DFT results

orthorhombic HfCrSi (Pnma, #62), no spin by DFT (r2SCAN) -> mean atomic volume 15.0 Å^3/atom
Gd4SiI5 (C2/m) by DFT (r2SCAN) -> mean atomic volume 34.9 Å^3/atom
hexagonal IrAl₃ (P6₃/mmc, #194) by DFT (r2SCAN) -> mean atomic volume 15.3 Å^3/atom
corundum-type In₂O₃ by r2SCAN+rVV10 -> mean atomic volume 12.6 Å^3/atom [experimental value: volume 12.61 Å³/atom (diffraction)]
L12 MnPt3 (Pm-3m) by DFT (r2SCAN) -> mean atomic volume 14.9 Å^3/atom [experimental value: volume 14.80 Å³/atom (diffraction)]
cubic HfAs (Fm-3m, #225) by DFT (r2SCAN) -> mean atomic volume 19.7 Å^3/atom
Ba2BiTaO6 (C2/m) by r2SCAN+rVV10 -> mean atomic volume 15.6 Å^3/atom
rhombohedral LiBa₂Zn₁₆ (R3m, #160) by r2SCAN+rVV10 -> mean atomic volume 17.3 Å^3/atom
monoclinic Cu₂CdSiTeSe₃ (Cm, #8) by r2SCAN+rVV10 -> mean atomic volume 23.4 Å^3/atom
triclinic NaAg₁₅Al₁₆Te₈Se₂₄ (P1, #1) by HSEsol -> mean atomic volume 25.5 Å^3/atom
orthorhombic ordered GaAs₀.₂₅P₀.₇₅ (Amm2, #38) by r2SCAN+rVV10 -> mean atomic volume 20.7 Å^3/atom
orthorhombic MgTa₂O₄ (Pnnm, #58) by DFT (r2SCAN) -> mean atomic volume 11.1 Å^3/atom